compound  space group  system  theory  remark  highest-frequency Γ mode without LO–TO splitting [1/cm]  measured
orthorhombic InGa3N3As  Amm2  -  MACE-MPA-0 (machine-learned potential)  without LO-TO splitting  500  -
tetragonal ordered Ge0.75Si0.25  P-4m2  -3% biaxial strain in the (100) plane  GFN1-xTB (tight binding)  without LO-TO splitting  351  -
cinnabar (HgS)  P3221  -2.25% biaxial strain in the (10-10) plane  PBEsol+D3(BJ)  without LO-TO splitting  314  unstrained HgS (P3121): highest zone-centre phonon = 342 cm⁻¹ (Raman and infrared spectroscopy)
orthorhombic ordered In0.5Al0.5P0.5Sb0.5  Pmm2  +2.4% uniaxial strain along [001]  PBEsol+D3(BJ)  without LO-TO splitting  386  -
tetragonal Mn2FeCo  P4/mmm  -  SevenNet-0 (machine-learned potential)  without LO-TO splitting  253  -
tetragonal TiTaRu2  P4/mmm  -  DFT-PBEsol  without LO-TO splitting  277  -
wurtzite InAs  P63mc  -  DFT-PBE  without LO-TO splitting  200  InAs (P63mc): highest zone-centre phonon = 217.2 cm⁻¹ (nanostructure, 78 K, Raman scattering)
CsN2  I4/mmm  -  DFT-PBE  without LO-TO splitting  1836  -